Q: What does PET-OMAD-S (machine-learned potential) give for Li2PtSb (F-43m)?
A: The incompressibility is 84 GPa.

Task: estimate the r2SCAN result for ordered PbSnSe1.5S0.5 (I4/mmm, no. 139) (pressure: 1 GPa).
Answer: atomic volume 27.2 Å3/atom

Q: What does PBEsol give for stannite copper cadmium germanium selenide ((110) plane strained biaxially by -1.5%)?
A: The atomic volume is 22.3 Å3/atom.

As measured, SrMoO3 (Pm-3m) has a Debye temperature of 510 K (polycrystal, 89% dense, from elastic constants, ultrasonic pulse-echo sound speeds).
Q: What does PBEsol give for cubic SrMoO3 (Pm-3m)?
A: The Poisson's ratio (Voigt–Reuss–Hill average) is 0.317, the longitudinal acoustic velocity (polycrystalline average) is 7.107 km s⁻¹, the polycrystalline transverse sound velocity is 3.676 km s⁻¹ and the elastic Debye temperature θ_D is 529.9 K.

Task: estimate the r2SCAN0 result for ScNaO2 (I41/amd, no. 141).
Answer: theoretical VBM–CBM gap 6.46 eV

Task: estimate the PBEsol result for RuTiS4 (Cmmm).
Answer: near-Fermi-level density of states (DOS, window half-width ≈ 0.2 eV) 0.618 states/eV per atom

Q: What does PBEsol give for a two-dimensional (2D) nanosheet of CdBr2 (cadmium(II) bromide) (using the CdCl2 cell parameters)?
A: The theoretical VBM–CBM gap is 3.30 eV.

Q: What does MACE-MPA-0 (machine-learned potential) give for WTi (Pm-3m, no. 221)?
A: The atomic volume is 15.9 Å3/atom.

Q: What does r2SCAN+D3(BJ) give for ordered Sb2S1.5Se1.5 (Pm, no. 6)?
A: The smallest first-neighbour distance of sulfur is 2.461 Å and the distance from S to its farthest first-shell neighbor is 2.696 Å.

Q: What does LDA give for hcp ruthenium metal (remark: without LO-TO splitting)?
A: The ω_max(Γ) is 277 1/cm.

Q: What does PBE give for MgCd2PbO4 (Amm2)?
A: The atomic volume is 17.4 Å3/atom.

Q: What does PET-OMat-S (machine-learned potential) give for Pt2Si3 (P63/mmc, no. 194) (uniaxially strained by -1% along [1-100])?
A: The strain energy is 0.540 meV atom⁻¹ and the uniaxial tensile stress (negative in compression) is -1.028 GPa.